First-principles data

Experimentally, GeF2 (P212121) has a volume of 16.73 Å³/atom (diffraction). When germanium difluoride (Pnma) is calculated with MACE-MPA-0 (machine-learned potential), the average volume per atom is 18.3 Å3/atom.
When TiSiN (I41md) ((001) in-plane biaxial strain of +1.6%) is calculated with DFT (PBE), the average volume per atom is 11.6 Å3/atom.
Experiment gives CuCl2 (C2/m) a volume of 21.92 Å³/atom (diffraction). We ran r2SCAN+D3(BJ) on CuCl2 (P-3m1) and found that its average volume per atom is 19.7 Å3/atom.
When Zn2SeTe (P3m1) ((11-20) in-plane biaxial strain of -1%) is calculated with DFT (PBEsol), the average volume per atom is 24.7 Å3/atom.